formula  symmetry  case  method  result  measured
Chevrel phase CaMo6S8  -  uniaxial ε_[0001] = +1.6%, ε⊥ = 0  rev-vdW-DF2  computed band gap 0.0 eV  unstrained CaMo6S8 (Chevrel phase, R-3): band gap 0 eV (a metal, no gap)
ordered Ga0.5Al0.5As  P3m1  -  GW (G0W0@PBE)  computed band gap 1.3 eV  -
SnHfO4  P4/mmm  at 4 gigapascals  HSE06@PBE  computed band gap 2.5 eV  -
Re3P  I-42m  -  r2SCAN  density of states within about 0.4 eV of the Fermi energy 0.568 states/eV per atom  -
Zr2LaKO6  P4/mmm  -  PBE  lowest ω_opt(Γ) (< 0 if imaginary) -86.31 cm⁻¹  -
Al2InScO6  Cm  -  MACE-MPA-0+D3(BJ) (machine-learned potential)  formation energy from the elements -3.0 eV atom⁻¹  -
mercuric sulfide  P6_3mc  -  r2SCAN  V/N 26 Å3/atom  HgS (F-43m): volume 25.05 Å³/atom (diffraction)
Mo  Im-3m  -  PBEsol  V/N 15 Å3/atom  volume 15.59 Å³/atom (diffraction)